Simulation summary

* MoSiGe (P3212), at 3 GPa: DFT-PBEsol volume per atom 14 Å³ per atom
* Sn4AuIr (P4/mmm): DFT (r2SCAN) volume per atom 23 Å³ per atom
* InMn2P2 (Cmmm), in the Mn2InB2 lattice: PET-OMat-S (machine-learned potential) frequency of the lowest Γ-point optical mode (negative values denote imaginary frequencies) -171.7 1/cm
* Sc6CoNi3Zn2 (I4mm), +0.8% biaxial strain in the (001) plane: DFT-PBEsol near-Fermi-level density of states (DOS, window half-width ≈ 0.4 eV) 0.697 states/eV per atom, total energy per atom referenced to zero strain 1.168 meV per atom, average in-plane stress (σxx + σyy)/2 (tensile > 0) 1.517 GPa
* TiZrAs2 (R-3m): DFT-PBEsol computed energy band gap 0.0 eV
* Cs2Na2HfTe4 (C222): DFT (LDA) volume per atom 39 Å³ per atom
* AgCNS (R3m), +1.5% uniaxial strain along [1-100]: DFT (r2SCAN) (remark: without LO-TO splitting) ω_max(Γ) 2204 1/cm [measured: unstrained AgCNS (C2/c): highest zone-centre phonon 2150 cm⁻¹ (powder, Raman)]
* YLaO4 (P1): vdW-DF-cx computed energy band gap 2.5 eV
* NaLiCuPS4 (I-4), -1.6% biaxial strain in the (001) plane: r2SCAN+D3(BJ) total energy per atom referenced to zero strain 1.281 meV per atom, average in-plane stress (σxx + σyy)/2 (tensile > 0) -0.677 GPa
* InAlPSb (P2221): WC computed energy band gap 0.2 eV
* Al3InAs4 (P-43m), at 6 GPa: MACE-MPA-0 (machine-learned potential) volume per atom 23 Å³ per atom
* TiSi2C3 (I-4m2), under uniaxial strain of +0.75% in the [001] direction: PBEsol on HSE06 bands + spin-orbit coupling (remark: doubtful) one-third of the trace of the hole mobility tensor at room temperature 283.6 cm²/Vs, hole mobility along the stress direction at room temperature 361.4 cm²/Vs, average μh normal to the stress axis at room temperature 244.7 cm²/Vs